ordered GeTe<sub>0.5</sub>S<sub>0.5</sub>, 2D sheet / PBE / ΔE<sub>mix</sub> vs. isostructural 2D GeS and 2D GeTe: 20.02 meV atom⁻¹
rocksalt lead(II) telluride (Fm-3m) / RPBE (remark: doubtful: it includes the strain energy of another functional's geometry) / formation enthalpy: -0.42 eV/atom; vs experiment: formation enthalpy -70.7 kJ/mol (298 K)
HfNbN2 (P-6m2), (11-20) surface, 9.1 Å film / PBEsol (remark: doubtful: it includes the strain energy of another functional's geometry) / γ<sub>surf</sub>: 2.67 J/m2
IrMn<sub>3</sub> (P6<sub>3</sub>/mmc) / LDA / volume: 11.0 Å³ per atom
Ge<sub>4</sub>NbSi<sub>2</sub>Ta<sub>2</sub> (C222), (001) slab, 6.7 Å thick film / PBEsol / mean density of states in a window of roughly ±0.2 eV centred on E<sub>F</sub>: 1.000 states/eV per atom
MoReS<sub>4</sub> (C2/m), 2D sheet, thickness of 2 layers / LDA / calculated energy band gap: 0.00 eV
CdB4Sn (Pmmm), Al substituting for Cd, 1 in 4 / r2SCAN+rVV10 (remark: doubtful: it includes the strain energy of another functional's geometry) / substitutional energy: -0.59 eV
ordered GaTe<sub>0.5</sub>Se<sub>0.5</sub> (P3m1) / PBE+D3 / directional harmonic mean hole mass ⟨1/m<sub>h</sub>*⟩⁻¹: 0.114 m0
Y2AlSnGe2 (C2/m), (100) surface, 10.4 Å film / PBE / average nearest-neighbor distance ⟨d<sub>NN</sub>⟩: 2.861 Å / height difference between the highest and lowest nuclei in the film: 8.460 Å / shortest interatomic distance d<sub>min</sub>: 2.754 Å
Ge<sub>4</sub>Hf<sub>3</sub>Si<sub>4</sub>V (C222) / PBEsol / formation enthalpy: -0.50 eV/atom
LaAgF4 (R-3m), neutral Ag vacancy, 24-atom cell / PBE (remark: doubtful) / net spin magnetisation per cell: 1 μB / highest spin magnetic moment among all atomic sites: 0.219 μB
C<sub>4</sub>CuIrRb<sub>4</sub> (P-3m1) / MACE-MPA-0 (machine-learned potential) / elastic stiffness c44: 4.91 GPa
CHfTi (Cmmm) / PBEsol / mean density of states in a window of roughly ±0.2 eV centred on E<sub>F</sub>: 0.585 states/eV per atom
GaAl2P3 (P3m1), Si substituting for Ga, 1 in 4 / PBE / calculated width of the largest electronic gap close to E<sub>F</sub>: 1.389 eV / calculated highest occupied to lowest unoccupied eigenvalue gap: 0.000 eV
Ge<sub>5</sub>SiW<sub>3</sub> (Fmm2), (010) slab, 7.1 Å thick film / PBE / γ<sub>surf</sub>: 1.56 J/m2
LiOH (anhydrous lithium hydroxide) (P4/nmm) / PBE+D3(BJ) / volume: 8.4 Å³ per atom; vs experiment: volume 9.08 Å³/atom (diffraction)
CuGaS<sub>2</sub> (copper gallium disulfide) (P4/mmm), neutral Cu on the S site (next to 2 Cu and 4 Ga), calculated in a cell of 32 atoms / PBEsol / mean density of states in a window of roughly ±0.4 eV centred on E<sub>F</sub>: 0.371 states/eV per atom
AlGaLi<sub>2</sub>O<sub>4</sub> (C2/m), (010) slab, 7.1 Å thick film / r2SCAN / EA: 2.88 eV
beta-germanium(IV) nitride (P6<sub>3</sub>/m), (0001) slab, 7.7 Å thick film / PBEsol (remark: doubtful) / average nearest-neighbor distance ⟨d<sub>NN</sub>⟩: 1.798 Å / shortest interatomic distance d<sub>min</sub>: 1.728 Å
Mg<sub>3</sub>Se<sub>3</sub>TeZn (Imma) / r2SCAN / formation enthalpy: -1.07 eV/atom
GaSe (gallium(II) selenide) (C2/m) / r2SCAN / electron band mass: 0.30 m0; vs experiment: GaSe (phase not stated): electron mass 0.17 m_e (in the basal plane, direct-gap conduction band minimum)
HgS (mercuric sulfide) (P6<sub>3</sub>mc), (10-10) slab, 3.6 Å thick film / PBEsol / EA: 4.29 eV
AlGaTi (I-4m2), Zn-on-Al substitution (next to 8 Al and 4 Ti), 1/8 substitution / LDA (remark: doubtful: it includes the strain energy of another functional's geometry) / substitutional energy: 0.16 eV
TiO<sub>2</sub> (titania), (100) thin film, t ≈ 9 Å, outermost O atoms replaced with S / r2SCAN+rVV10 / VBM depth below vacuum: 6.55 eV